According to PBE, orthorhombic VW2MoSi8 in Cmmm (remark: doubtful: the average over energy may be far from the value at the Fermi level itself, and can even change the other way) has a density of states within about 0.4 eV of the Fermi level of 0.251 states/eV per atom.
According to GFN1-xTB (tight binding), GeSi11 in Cm (+1.2% biaxial strain in the (001) plane) has a volume of 22 Å³/atom.
In experiments on ZnIn2S4 (R3m), the volume is 22.65 Å³/atom (diffraction). According to PET-OMat-S (machine-learned potential), orthorhombic ZnIn2S4 in Fmm2 has a volume of 25 Å³/atom.
In experiments on Cu (Fm-3m), the Poisson's ratio is 0.34 (isotropic), the longitudinal speed of sound is 5.01 km/s (298 K), the transverse speed of sound is 2.26 km/s (293 K, isotropic solid) and the Debye temperature is 343 K (calorimetric, low temperature). At the PBEsol level, Cu shows a Poisson's ratio (Hill average) of 0.343, a longitudinal speed of sound in a polycrystal of 5.171 km/s, a transverse speed of sound in a polycrystal of 2.531 km/s and an elastic Debye temperature of 376.2 K.
As measured, unstrained FeOF (tetragonal, P42/mnm) has an ordered moment of 4.8 μB (for Fe, neutron diffraction). At the PBEsol+U level, orthorhombic FeOF in Pmn21 (-3.6% equibiaxial strain in (001)) shows a largest spin moment on one atom of 4.208 μB.
Experimentally, In3GaAs4 (alloy, F-43m) has a band gap of 0.57 eV (13 K, photoluminescence). According to PBEsol+D3(BJ), orthorhombic In3GaAs4 in Amm2 has a calculated band gap of 0.0 eV.
At the rVV10 level, trigonal W2SeTe3 in P3m1 (+3.6% equibiaxial strain in (0001)) shows a lattice constant a of 3.661 Å, a lattice constant c of 13.73 Å, a density of 8.642 g/cm³, a mean distance to the nearest neighbour of 2.734 Å, a shortest distance from Se to its first shell of neighbours of 2.638 Å and a longest distance from Se to its first shell of neighbours of 2.638 Å.
Measurements on unstrained SiC (6-layer polytype, P63mc) find a volume of 10.36 Å³/atom (diffraction). According to PET-OMAD-S (machine-learned potential), 6H-SiC (+0.8% equibiaxial strain in (0001)) has a volume of 10 Å³/atom.
At the PBEsol level, monoclinic Fe4CoPt2Ni in Cm (-0.75% equibiaxial strain in (001)) shows a longest distance from Co to its first shell of neighbours of 2.601 Å and a strain normal to the (001) plane of 0.908 %.
As measured, Si (Fd-3m) has a smallest direct gap of 3.29 eV (single crystal, 300 K, low-field Schottky-barrier electroreflectance). At the PBE level, Si shows a calculated smallest direct gap of 2.557 eV.
According to SCAN, rhombohedral HfSiC2 in R3m (9 GPa) has a calculated band gap of 1.5 eV.
At the PET-OMat-S (machine-learned potential) level, trigonal InGa3Sb4 in P3m1 (-1.5% equibiaxial strain in (0001)) shows an energy relative to the unstrained cell of 4.186 meV/atom and a mean in-plane stress, positive in tension of -1.436 GPa.
According to PBE+D3(BJ), rhombohedral Mg3ZnO4 in R-3m (+0.5% uniaxial deformation along [11-20]) has a calculated band gap of 3.3 eV.
According to r2SCAN, hexagonal PdNi in P-6m2 has a net moment of 0.6 μB/atom.
In the lab, CdSe (P63mc) shows a volume of 28.05 Å³/atom (diffraction). According to LDA, zinc-blende CdSe in F-43m has a volume of 28 Å³/atom.
Experimentally, CoIn3 (P42/mnm) has a = 6.828, c = 7.091 Å (single crystal, single-crystal XRD). According to PBEsol, CoIn3 in P42/mnm has a lattice constant a of 6.770 Å, a lattice constant c of 7.005 Å, a density of 8.346 g/cm³, a mean distance to the nearest neighbour of 2.584 Å, a shortest distance from Co to its first shell of neighbours of 2.577 Å and a longest distance from Co to its first shell of neighbours of 2.877 Å.
At the r2SCAN+D3(BJ) level, orthorhombic LiLa4AuO8 in Cmmm shows a hole mass (harmonic mean over directions) of 4.514 m_e.
According to HSEsol, trigonal W4S3Se5 in P3m1 (P3m1 chemical order, 15% hetero-pairs) has a calculated band gap of 0.9 eV.
At the LDA level, hexagonal Mn3Ni3SbP2 in P-6 shows a density of states within about 0.2 eV of the Fermi level of 0.821 states/eV per atom, a spin polarisation near the Fermi level of -22.29 % and a largest spin moment on one atom of 2.902 μB.
At the GFN1-xTB (tight binding) level, trigonal GeSi4C in P3m1 (remark: without LO-TO splitting) shows a top optical phonon of 659 cm-1.
Experimentally, LaNbO4 (C2/c) at ambient pressure has a volume of 13.85 Å³/atom (diffraction). According to PET-MAD-S 1.6 (machine-learned potential), orthorhombic LaNbO4 in Cmmm (1.5 GPa) has a volume of 15 Å³/atom.
At the r2SCAN level, Ga3Te2S in P-3m1 shows a density of 6.056 g/cm³, a mean distance to the nearest neighbour of 2.788 Å, a lattice constant a of 4.007 Å, a lattice constant c of 9.790 Å and a mean distance from the Ga site to its 6 nearest neighbours of 2.834 Å.
Experiment gives LaAlO3 (R-3c) a volume of 11.05 Å³/atom (diffraction). At the vdW-DF-cx level, rhombohedral LaAlO3 in R-3c shows a volume of 11 Å³/atom.
At the PBEsol level, tetragonal NbNiCo2 in P4/mmm shows a net moment of 0.2 μB/atom.